Crystal & Space group & Case & Theory & Remark & Result & lab value \\
\hline
potassium gallium selenide KGaSe2 & C2/c, monoclinic & (001) slab, 5.4 Å film & r2SCAN+rVV10 & - & theoretical smallest direct gap 2.986 eV & - \\
ordered Ga0.5Al0.5Sb & I-42d, tetragonal & (110) slab, 8.7 Å film & HISS+SOC & - & theoretical smallest direct gap 1.860 eV & - \\
zircon-type LuVO4 & - & (100) slab, 10.5 Å film & HISS+SOC & - & theoretical smallest direct gap 5.276 eV & bulk LuVO4 (I41/amd): band gap = 3.76 eV (optical absorption) \\
Te & P212121, orthorhombic & (010) slab, 4.2 Å film & hybrid DFT (HSE06) & - & theoretical smallest direct gap 1.444 eV & bulk Te (P3121): band gap = 0.32 eV (300 K, direct) \\
lanthanum lutetium scandium oxide La2LuScO6 & P3m1, trigonal & - & sX-LDA & - & theoretical smallest direct gap 5.218 eV & - \\
ordered Cs0.4Li0.6Br & C2/m, monoclinic & (010) slab, 4.3 Å film & HISS+SOC & - & theoretical smallest direct gap 6.023 eV & - \\
KLaS2 & R-3m & (11-20) surface, 4.2 Å film & HSE12s & - & theoretical smallest direct gap 3.799 eV & - \\
La2GeI2 & R-3m & sheet, 2 layers & HSE06+D3 & - & theoretical smallest direct gap 0.830 eV; hole mass (harmonic mean over directions) 0.608 m_e & - \\
ordered MoS0.5Se0.5Te & Cm, monoclinic & free-standing 2D crystal, 1 layer & HSE06+D3 & - & theoretical smallest direct gap 1.848 eV & - \\
K2Ag2GeS4 & Fddd, orthorhombic & (001) slab, 20.7 Å film & hybrid DFT (HSE06) & - & theoretical smallest direct gap 3.011 eV & - \\
lithium barium gallium phosphide LiBaGaP2 & C2/m, monoclinic & (110) slab, 7.6 Å film & hybrid DFT (HSE06) & - & theoretical smallest direct gap 1.783 eV & - \\
copper iridium sulfide CuIrS2 & P2/m, monoclinic & (100) slab, 5.9 Å film & hybrid DFT (HSE06) & - & theoretical smallest direct gap 1.577 eV & - \\
magnesium lead sulfide Mg2PbS3 & - & (11-20) thin film, about 8 Å thick (on the ordered crystal's own axes), with Hg for the outermost Pb & hybrid DFT (HSE06) & - & theoretical smallest direct gap 1.618 eV & - \\
radium telluride RaTe & Fm-3m, cubic & - & N12-SX & - & theoretical smallest direct gap 2.874 eV & - \\
Ge9C & - & (010) thin film, about 8 Å thick, with Si for the outermost Ge & DFT (r2SCAN) & doubtful: the gap is so narrow that the bands may be crossed or inverted & theoretical smallest direct gap 0.144 eV & - \\
CaCl2 & P42/mnm & (101) surface, 13.9 Å film & r2SCAN+D3(BJ) & - & theoretical smallest direct gap 5.777 eV & bulk CaCl2 (Pnnm): band gap = 10.5 eV (single crystal, XPS and quantum yield) \\
barium niobium rhodium oxide BaNbRhO6 & P312, trigonal & (11-20) slab, 5.3 Å film & DFT (r2SCAN) & - & theoretical smallest direct gap 0.785 eV & - \\
ordered Mg0.5Cd0.25Zn0.25O & I-42m, tetragonal & (100) slab, 4.7 Å film & hybrid DFT (HSE06) & - & theoretical smallest direct gap 0.983 eV & - \\
Al2BP2As & I-4m2, tetragonal & (100) slab, 9.1 Å film & hybrid DFT (HSE06) & - & theoretical smallest direct gap 1.189 eV & - \\
ordered Ga0.25Al0.75P0.5As0.5 & P3m1, trigonal & - & PBEsol+D3 & - & theoretical smallest direct gap 1.327 eV & - \\
ordered W0.5Mo0.5S0.5Se1.5 & P21/m, monoclinic & free-standing 2D crystal, 2 layers & r2SCAN+D3(BJ) & - & theoretical smallest direct gap 1.663 eV & - \\
Al3PAs2 & C2, monoclinic & (100) slab, 5.9 Å film & optPBE-vdW & - & theoretical smallest direct gap 0.481 eV & - \\
gold bismuth telluride AuBiTe & P213, cubic & (001) slab, 6.9 Å film & HSE12s & - & theoretical smallest direct gap 0.834 eV & - \\
Sc-Nb-Pt-Sn compound ScNbPt2Sn2 & Pmn21, orthorhombic & (100) slab, 4.4 Å film & rev-vdW-DF2 & doubtful: the gap is so narrow that the bands may be crossed or inverted & theoretical smallest direct gap 0.195 eV & - \\
Sb2SeTe2 & C2/m, monoclinic & - & HSE06+D3 & - & theoretical smallest direct gap 0.417 eV & Sb2SeTe2 (alloy, R-3m): band gap = 0.24 eV (300 K, infrared transmission) \\
PtO2 & Pa-3 & - & hybrid DFT (HSE06) & - & theoretical smallest direct gap 1.538 eV & - \\
potassium scandium selenide KScSe2 & - & (11-20) thin film, about 14 Å thick (on the ordered crystal's own axes), with Ag for the outermost K & DFT (r2SCAN) & - & theoretical smallest direct gap 1.714 eV & - \\
Cs2Cd2OSe2 & C2/m, monoclinic & (010) slab, 10.8 Å film & HISS+SOC & - & theoretical smallest direct gap 2.886 eV & - \\
Sr3SiCl2 & Immm, orthorhombic & - & HISS & - & theoretical smallest direct gap 0.843 eV; hole mass (harmonic mean over directions) 0.363 m_e & - \\
Mg2Pb3S3Se2 & R-3m & - & EV93 & - & theoretical smallest direct gap 1.357 eV & - \\
Po3Bi2 & R-3m & sheet, 3 layers & HSEsol & - & theoretical smallest direct gap 0.372 eV & - \\
SiTe & C2 & sheet, 2 layers & HSE06+D3 & - & theoretical smallest direct gap 1.171 eV & - \\